Within Boltzmann equation in r²SCAN, ordered AgIn0.5Al0.5Te2 [I-4, tetragonal] (temperature: 300) is found to have a κ_l,avg (300 K, phonon BTE, r2SCAN) of 1.58 W/mK, a smallest eigenvalue of the κ_L tensor at 300 K (r2SCAN-BTE) of 1.55 W/mK, a lattice thermal conductivity anisotropy ratio κ_max/κ_min at 300 K (BTE, r2SCAN) of 1.03, a ⟨Γ/ω⟩ (phonon BTE, r2SCAN, 300 K) of 3.40 % and a proportion of κ_L due to wave-like phonon tunnelling at 300 K (Boltzmann equation, r2SCAN) of 4.61 %. Within DFT-r2SCAN, LiCuO [I4/mmm, tetragonal] is found to have a cell volume per atom of 11.2 Å³ per atom. In experiments on LiCuO (I4/mmm), the volume is 11.50 Å³/atom (diffraction). Within Boltzmann equation in PET-OMat, on a structure that the potential relaxed and DFT didn't, FePt2SbO8 [Cmmm, orthorhombic] (temperature: 300) is found to have an average κ_L at 300 K (MLIP, BTE) of 24.52 W/mK, a κ_ph at 300 K along the most thermally conductive direction, from the BTE using a machine learning potential (MLP) of 40.80 W/mK, a phonon thermal conductivity κ_ph in the direction where it is lowest, from the Boltzmann equation with an ML potential at 300 K of 16.30 W/mK, a κ_L anisotropy (max/min) at 300 K from the phonon BTE with an ML potential of 2.50, a direction-averaged LTC in the isotopically pure limit at 300 K (MLP-based phonon BTE) of 24.72 W/mK and a MLIP-BTE average phonon linewidth normalized by frequency at 300 K of 1.01 %. PdBe5 [F-43m] (spin-orbit: if heavy) was studied in phonons alone in r²SCAN, at 300 K, where its resistivity due to electron-phonon scattering at 300 K equals 23.68 micro-ohm cm and its electron mean free path λ at 300 K (r2SCAN, with any SOC correction) equals 13.0 nm. Within r²SCAN+U, quasi-harmonic to first order, Li2VO3 [C2/m, monoclinic] is found to have an orientation-averaged CLTE at 300 K calculated with r²SCAN+U of 18.7 ppm/°C, a r2SCAN+U Grüneisen parameter γ at 300 K of 1.69 and a (∂p/∂T)_V (300 K, r2SCAN+U) of 6.05 MPa/K. Cs6GaO3 [Immm] (wavelength: 555, thickness: 200) was studied in r²SCAN, from the optical spectrum, where its free-carrier plasma frequency ω_p equals 1.54 eV. Fe2CoRu [Fm-3m, cubic] was studied in G0W0 from PBEsol, where its electron lifetime at 2 eV (G0W0 on PBEsol) equals 3.0 fs, its electron inelastic mean free path at 2 eV (G0W0 on top of PBEsol) equals 1.4 nm, its electron inelastic mean free path at 5 eV (G0W0 on top of PBEsol) equals 1.2 nm, its G0W0/PBEsol hot-hole lifetime at 2 eV equals 4.5 fs, its hole IMFP at 2 eV from PBEsol-based G0W0 equals 0.7 nm and its ratio of majority-spin to minority-spin electron inelastic mean free paths at 2 eV (G0W0 on PBEsol) equals 17.3. YTiRuO6 [P312] was studied in HSE06, on the structure from r²SCAN, where its optical dielectric constant equals 5.39. Within DFT-r2SCAN, the (11-1) surface of Sr2La2Ge2O9 [P21/c] is found to have an ionization energy of 5.34 eV. Within DFT-r2SCAN, Mn3Fe2N3 [I4/mmm, tetragonal] is found to have a net magnetization of 0.00 μB/atom. Within a model fitted to full electron-phonon transport (PBEsol, on bands fitted to HSE06's, with spin-orbit coupling), ordered GaTe0.25Se0.75 [P3m1, trigonal] (carriers: holes) is found to have an optimal orientation-averaged p-type S²σ from a model fitted to full e-ph matrix elements of 6.1 μW/(cm K²). Within r²SCAN+rVV10, ordered K0.5Li5.5BP3O8 [Imm2, orthorhombic] is found to have a ΔE_f of -2.27 eV/atom. Mg3BeS4 [P-43m, cubic] was studied in DFT-r2SCAN, where its bulk modulus B_0 equals 67 GPa. Within DFT-r2SCAN, MgGa4Al7Nb3O24 [Cm, monoclinic] is found to have an optical dielectric constant of 4.02, a lowest optical phonon frequency of 61 cm^-1, a top of the phonon spectrum at Γ with the LO–TO correction applied of 894 cm^-1, a maximum refractive index n over all polarization directions of 2.24 and a maximum principal value of the niobium Born effective charge tensor of 12.16 e. AgThNb2O3N3 [R3, rhombohedral] was studied in DFT-HSE06, where its ΔE_f equals -1.66 eV/atom. Within G0W0 from r²SCAN, ordered Ta0.5Nb0.5N [P-6m2, hexagonal] is found to have a τ_e at 2 eV (G₀W₀) of 24.0 fs, an electron IMFP at 2 eV (G0W0) of 14.8 nm, an electron IMFP at 5 eV (G0W0) of 1.5 nm, a G0W0 hole lifetime at 2 eV of 14.6 fs and a G0W0 hole inelastic mean free path at 2 eV of 7.0 nm. Within DFT-r2SCAN, Sc2Mo2C3 [C2/m, monoclinic] is found to have a ΔE_f of -0.53 eV/atom. Na4AgAu [P4/mcc] was studied in DFT-r2SCAN, where its elastic shear modulus equals 10 GPa and its modulus of elasticity equals 27 GPa. Within DFT-r2SCAN, ordered MgIn2Se1.5S2.5 [P3m1, trigonal] is found to have a high-frequency dielectric constant ε_∞ (r2SCAN) of 5.80. beryllium silicon nitride (BeSiN2) [P-4m2, tetragonal] was studied in DD-RSH-CAM, where its calculated excess of the smallest direct bandgap over the fundamental bandgap at the DD-RSH-CAM level equals 0.19 eV. ordered K0.5Na0.5SbO3 [R-3, rhombohedral] was studied in DFT-r2SCAN, where its cell volume per atom equals 14.2 Å³ per atom. The (100) face of PtSiS [P213, cubic] was studied in DFT-r2SCAN, where its ionization energy equals 5.66 eV. Within r²SCAN+U, Cu2In2O5 [Pna21, orthorhombic] is found to have a net magnetization of 0.00 μB/atom. La3CCl3 [I4132, cubic] was studied in DFT-r2SCAN, where its min. plasma freq. over all directions equals 1.60 eV, its maximum plasma frequency over all directions equals 1.60 eV, its ħω_p,a equals 1.60 eV, its ω_p,b equals 1.60 eV, its plasma frequency for light polarized along c equals 1.60 eV and its rms Fermi velocity equals 2.97 10⁵ m/s.